Formula	Space group	Case	Functional	Atomic volume [Å³/atom]	observed
WC-type HfS	-	(11-20) plane strained biaxially by -1.2%	DFT-PBEsol	16	-
HfPtCu4	F-43m, #216	-	DFT-PBEsol	13	-
RbLiSnCl6	P312	at 3 GPa	r2SCAN+D3(BJ)	25	-
HgZnTe2	R3m, #160	-	DFT-PBEsol	31	-
TiS3	P21/m, #11	-	HSE06+D3(BJ)	17	volume = 18.12 Å³/atom (293 K, diffraction)
Zr3Ti2Zn	P4/mmm, #123	-	r2SCAN+D3(BJ)-ATM	20	-
Ag2Al2TeS3	C2	-	DFT-r2SCAN	23	-
Ga2Se2Te	Immm, #71	-	DFT-r2SCAN	25	Ga2Se2Te (I41md): volume = 28.26 Å³/atom (diffraction)
HfCuGe	P63/mmc, #194	-	PET-OMat-S (machine-learned potential)	16	-
Al2Ga2N3P	Cm	-	PET-MAD-S 1.6 (machine-learned potential)	13	-
W2Nb2S4Te3Se	Pm, #6	-	rVV10	23	-
FrLaO2	P63/mmc	-	r2SCAN+D3(BJ)-ATM	22	-